Simulation summary

GeSc2Te4 in R-3m, +1.5% biaxial strain in the (0001) plane by r²SCAN+rVV10 -> lattice parameter a 4.213 angstrom, lattice parameter c 40.52 angstrom, calculated density 5.381 g/cm³, avg. NN distance r$_{NN}$ 2.902 angstrom, minimum distance from Te to its nearest neighbors 2.844 angstrom, distance from tellurium to the furthest atom in its first coordination sphere 3.083 angstrom
rhombohedral NbHfC$_2$ in R$\bar{3}$m, #166, under biaxial strain of +3% in the (11$\bar{2}$0) plane by r²SCAN -> lattice parameter a 3.279 angstrom, lattice parameter c 16.29 angstrom, calculated density 9.929 g/cm³, avg. NN distance r$_{NN}$ 2.284 angstrom, minimum distance from C to its nearest neighbors 2.272 angstrom, distance from carbon to the furthest atom in its first coordination sphere 2.365 angstrom
orthorhombic AlGa$_3$PAs$_3$ in Amm2, #38, under biaxial strain of -0.75% in the (001) plane by HSE06 -> lattice parameter a 3.951 angstrom, cell parameter along the b axis 7.901 angstrom, lattice parameter c 11.33 angstrom, calculated density 4.620 g/cm³, avg. NN distance r$_{NN}$ 2.409 angstrom, minimum distance from Ga to its nearest neighbors 2.386 angstrom
trigonal Al$_5$GaN$_3$P$_3$ in P3m1, #156 by r²SCAN -> lattice parameter a 3.476 angstrom, lattice parameter c 17.11 angstrom, calculated density 3.148 g/cm³, avg. NN distance r$_{NN}$ 2.032 angstrom
tetragonal Al$_2$SrTe$_4$ in P4/nbm, #125 by r²SCAN -> lattice parameter a 8.382 angstrom, lattice parameter c 6.738 angstrom, calculated density 4.574 g/cm³, avg. NN distance r$_{NN}$ 2.760 angstrom, minimum distance from Sr to its nearest neighbors 3.531 angstrom, distance from strontium to the furthest atom in its first coordination sphere 3.531 angstrom
tetragonal Ga$_4$NPAs$_2$ in P$\bar{4}$m2, #115 by r²SCAN -> lattice parameter a 3.777 angstrom, lattice parameter c 10.55 angstrom, calculated density 5.227 g/cm³, avg. NN distance r$_{NN}$ 2.268 angstrom
hexagonal CuLaO$_2$ in P6$_3$/mmc, #194, under biaxial strain of +0.5% in the (0001) plane by r²SCAN -> lattice parameter a 3.863 angstrom, lattice parameter c 11.26 angstrom, calculated density 5.351 g/cm³, avg. NN distance r$_{NN}$ 1.965 angstrom, minimum distance from O to its nearest neighbors 1.803 angstrom, distance from oxygen to the furthest atom in its first coordination sphere 1.803 angstrom
orthorhombic TlKSeS in Ima2, #46, +0.75% axial strain in the [010] direction by r²SCAN -> lattice parameter a 7.022 angstrom, cell parameter along the b axis 8.060 angstrom, lattice parameter c 7.972 angstrom, calculated density 5.218 g/cm³, avg. NN distance r$_{NN}$ 2.817 angstrom, minimum distance from Tl to its nearest neighbors 2.584 angstrom
rhombohedral NbLiO$_3$ in R3c, #161, +1.2% axial strain in the [0001] direction by r²SCAN -> lattice parameter a 5.122 angstrom, lattice parameter c 14.05 angstrom, calculated density 4.614 g/cm³, avg. NN distance r$_{NN}$ 1.912 angstrom, minimum distance from O to its nearest neighbors 1.877 angstrom, distance from oxygen to the furthest atom in its first coordination sphere 2.242 angstrom; vs observed: unstrained NbLiO3 (R3c): a = 5.152, c = 13.834 Å (powder XRD); unstrained NbLiO3 (point group 3m, R3c): density = 4.7 g/cm³ (single crystal)
cubic InNb$_3$ in Pm$\bar{3}$n, #223, at 3 GPa by r²SCAN -> lattice parameter a 5.277 angstrom, calculated density 8.892 g/cm³, avg. NN distance r$_{NN}$ 2.717 angstrom, minimum distance from In to its nearest neighbors 2.950 angstrom, distance from indium to the furthest atom in its first coordination sphere 2.950 angstrom, change in cell volume -1.792 %; vs observed: InNb3 (Pm-3n) at ambient pressure: a = 5.303 Å (experimental column of Table I)
rhombohedral Ga$_7$P$_2$As$_4$Sb in R3m, #160 by r²SCAN -> lattice parameter a 4.011 angstrom, lattice parameter c 68.84 angstrom, calculated density 5.045 g/cm³, avg. NN distance r$_{NN}$ 2.431 angstrom
paramontroseite VO2 in Pnma by r²SCAN -> lattice parameter a 9.285 angstrom, cell parameter along the b axis 2.835 angstrom, lattice parameter c 4.808 angstrom, calculated density 4.353 g/cm³, avg. NN distance r$_{NN}$ 1.845 angstrom, minimum distance from O to its nearest neighbors 1.835 angstrom; vs observed: a = 9.39, b = 2.93, c = 4.89 Å (diffraction, on the paper's own axes), density = 4 g/cm³ (paramontroseite, orthorhombic)
CsSnF2Br in Cm by PBEsol -> lattice parameter a 7.023 angstrom, cell parameter along the b axis 7.132 angstrom, lattice parameter c 6.021 angstrom, calculated density 4.130 g/cm³, avg. NN distance r$_{NN}$ 2.410 angstrom, lattice parameter β (conventional cell) 99.88 °
SnPt2S4Se2 in P3m1, -1.5% uniaxial strain along [1-100] by r²SCAN+D3(BJ) -> lattice parameter a 3.600 angstrom, lattice parameter c 16.58 angstrom, calculated density 7.030 g/cm³, avg. NN distance r$_{NN}$ 2.469 angstrom, minimum distance from Se to its nearest neighbors 2.473 angstrom, distance from selenium to the furthest atom in its first coordination sphere 2.658 angstrom
MoRh2 in Cmcm by r²SCAN -> lattice parameter a 2.742 angstrom, cell parameter along the b axis 14.21 angstrom, lattice parameter c 4.364 angstrom, calculated density 11.79 g/cm³, avg. NN distance r$_{NN}$ 2.692 angstrom
tetragonal Cd$_2$GeSiP$_4$ in I$\bar{4}$, #82, at 3 GPa by r²SCAN -> lattice parameter a 5.666 angstrom, lattice parameter c 10.51 angstrom, calculated density 4.425 g/cm³, avg. NN distance r$_{NN}$ 2.318 angstrom, ⟨d$_{NN}$⟩ (P site, 4-fold coordination) 2.402 angstrom
hexagonal ordered Si$_{0.5}$Ge$_{0.5}$ in P$\bar{6}$m2, #187, at 1.5 GPa by r²SCAN -> lattice parameter a 3.883 angstrom, lattice parameter c 6.417 angstrom, calculated density 3.992 g/cm³, avg. NN distance r$_{NN}$ 2.367 angstrom, minimum distance from Si to its nearest neighbors 2.352 angstrom, distance from silicon to the furthest atom in its first coordination sphere 2.383 angstrom
tetragonal ordered In$_{0.2}$Ga$_{0.8}$As in I$\bar{4}$m2, #119 by r²SCAN -> lattice parameter a 4.066 angstrom, lattice parameter c 28.84 angstrom, calculated density 5.352 g/cm³, avg. NN distance r$_{NN}$ 2.478 angstrom
cubic AlPtTa in F$\bar{4}$3m, #216 by HSE06 -> lattice parameter a 6.023 angstrom, calculated density 12.25 g/cm³, avg. NN distance r$_{NN}$ 2.608 angstrom, average distance d$_{avg}$ from Ta to the 4 nearest atoms 2.608 angstrom
BiSF in P63mc by r²SCAN -> lattice parameter a 4.043 angstrom, lattice parameter c 9.227 angstrom, calculated density 6.613 g/cm³, avg. NN distance r$_{NN}$ 2.557 angstrom
GaAl4As3Sb2 in R3m by r²SCAN -> lattice parameter a 4.150 angstrom, lattice parameter c 50.93 angstrom, calculated density 4.236 g/cm³, avg. NN distance r$_{NN}$ 2.500 angstrom
tetragonal ScMgNO in P4/mmm, #123, at 2.5 GPa by r²SCAN -> lattice parameter a 3.102 angstrom, lattice parameter c 4.352 angstrom, calculated density 3.937 g/cm³, avg. NN distance r$_{NN}$ 2.176 angstrom, minimum distance from Mg to its nearest neighbors 2.176 angstrom, distance from magnesium to the furthest atom in its first coordination sphere 2.193 angstrom
monoclinic ordered In$_{1.5}$Al$_{0.5}$S$_3$ in Cm, #8, at 6 GPa by HSE06+D3 -> lattice parameter a 6.392 angstrom, cell parameter along the b axis 3.689 angstrom, lattice parameter c 17.14 angstrom, calculated density 4.668 g/cm³, minimum distance from S to its nearest neighbors 2.153 angstrom, change in cell volume -11.96 %
tetragonal Ag$_2$CaAs$_2$ in I4/mmm, #139 by r²SCAN -> lattice parameter a 4.217 angstrom, lattice parameter c 11.89 angstrom, calculated density 6.369 g/cm³, avg. NN distance r$_{NN}$ 2.749 angstrom